Within r2SCAN, Ni in Fm-3m (-1.5% biaxial strain in the (001) plane) is found to have a net magnetic moment μ of 0.71 μB per atom. Experiment gives unstrained Ni (fcc, Fm-3m) a saturation moment per atom of 0.61 μB.
Within PBEsol, RbZrFeAs$_{2}$ in I-4m2 (alternating spin-up and spin-down (101) planes) is found to have a net magnetic moment μ of 0.00 μB per atom.
MnWSn in P6$_{3}$/mmc (in the MnFeSn lattice) was studied in PBEsol, where its net magnetic moment μ equals 0.66 μB per atom.
Within PBEsol, Ba2TiMnO6 in P4/mmm (remark: not the ground state) is found to have a net magnetic moment μ of 0.30 μB per atom.
Mn$_{2}$FeNi in P4/mmm (-0.75% isotropic strain within the (100) plane) was studied in PBEsol, where its net magnetic moment μ equals 1.84 μB per atom.
Within PBEsol, ScBi2FeO6 in R3 (+2.4% uniaxial strain along [0001]) is found to have a net magnetic moment μ of 0.50 μB per atom.
Within SCAN, ReCl$_{6}$ in R-3 (remark: doubtful: the run may have ended in a false, metastable or unconverged electronic or spin state) is found to have a net magnetic moment μ of 0.00 μB per atom.
Within PBEsol, a free-standing 2D crystal of CrSe$_{2}$ (in the VSe$_{2}$ lattice) is found to have a net magnetic moment μ of 0.73 μB per atom.
VW$_{2}$NbS$_{8}$ in Pmm2 (+1.5% isotropic strain within the (010) plane) was studied in vdW-DF-C09, where its net magnetic moment μ equals 0.00 μB per atom.
YTiO$_{3}$ in P6$_{3}$/mmc (in the YScO$_{3}$ lattice) was studied in PBE, where its net magnetic moment μ equals 0.05 μB per atom. In the lab, unstrained YTiO3 (orthorhombic GdFeO3-type perovskite, Pnma) shows a saturation moment per atom of 0.168 μB (single crystal, 5 K, SQUID magnetometry).
Co$_{3}$Ni$_{3}$Cd$_{2}$N$_{2}$ in Pmmm was studied in BLYP, where its net magnetic moment μ equals 0.32 μB per atom.
Within PBE+U, LiTi2Fe6O13 in P1 is found to have a net magnetic moment μ of 0.86 μB per atom.